C2 N2 Nb1 Zr3 (01$\bar{1}$8) (space group R$\bar{3}$m, #166); DFT-r2SCAN (remark: on (01−18), N next to Zr, H to N and Zr); activation barrier E$_{a}$ for NH$_{3}$(ads) dissociation calculated with the r2SCAN functional 0.81 eV; r²SCAN transition state energy for dissociative chemisorption of NH$_{3}$ -0.041 eV
NbSn (space group P213); DFT-r2SCAN (remark: +1.22 eV on another face); E$_{ads}$(H) − E$_{ads}$(N) (r2SCAN) 0.331 eV
Bi2 S1 Se2 (space group Pnma, #62); r²SCAN+rVV10; ΔE$_{f}$ -0.43 eV/atom
Mg2Mn2Nb2O9 (space group P-3c1), (10-10) surface; DFT-r2SCAN; surface energy σ 1.12 J/m^2
Mo5 W4 (space group I4/mmm, #139); DFT-r2SCAN; modulus of rigidity (G) 142 GPa; Young's modulus 368 GPa
Cu1 In1 Mg1 Te3 (1 1 0) (space group I$\bar{4}$2d, #122); r²SCAN+rVV10; VBM depth below vacuum 5.12 eV
ilmenite-type zinc metatitanate (space group R$\bar{3}$, #148); DD-RSH-CAM with spin-orbit coupling; calculated band gap E$_{g}$ 5.91 eV [experiment: band gap = 3.1 eV]
TiP-type ZrAs (space group P63/mmc); DFT-r2SCAN; cell volume per atom 20.5 Å3/atom [experiment: volume = 20.16 Å³/atom (diffraction)]
Mg3Zn12SnTe16 (space group I-4m2), (100) surface; DFT-r2SCAN; surface energy σ 0.26 J/m^2
Cu1 Mn1 O2 (space group C2/m, #12); r²SCANh; maximum atomic magnetic moment μ$_{max}$ 3.31 μB; magnetization 0.00 T; energy of the lowest non-ferromagnetic order relative to the ferromagnetic state -42 meV per magnetic atom [experiment: ordered moment = 3.03 μB (for Mn, 4 K, neutron powder diffraction)]
Ba1 Ga1 Pd1 (space group P2$_{1}$3, #198); DFT-r2SCAN; ΔE$_{f}$ -0.70 eV/atom
La3 O1 Zn1 (1 0 1) (space group Imma, #74); DFT-r2SCAN (remark: on the LaZn side of (101), next to La and Zn, at a higher saddle than the lowest, with the bond at 1.41 Å); r²SCAN transition state energy for dissociative chemisorption of N$_{2}$ -2.025 eV